First-principles data

Ba3MgSb2O9 (space group P63/mmc) by RPBE => volume 15 Å³/atom; vs measured: volume 14.21 Å³/atom (diffraction)
chalcopyrite AgFeSe2 by vdW-DF2 => volume 27 Å³/atom
gaspéite (NiCO3) by BLYP => volume 10 Å³/atom; vs measured: volume 8.98 Å³/atom (diffraction)
orthorhombic Cu2CdSiS4 (space group Pmn2_1) by r²SCAN => volume 19 Å³/atom; vs measured: volume 19.24 Å³/atom (diffraction)
3R-InSe by r²SCANh => volume 31 Å³/atom
C15 TaV2 (space group Fd-3m) by r²SCAN+D4 => volume 15 Å³/atom; vs measured: volume 15.29 Å³/atom (diffraction)
matlockite-type BaClF (space group P4/nmm) by PBE+D3 => volume 23 Å³/atom; vs measured: volume 23.25 Å³/atom (diffraction)
antifluorite K2O by r²SCAN0 => volume 21 Å³/atom; vs measured: volume 22.22 Å³/atom (diffraction)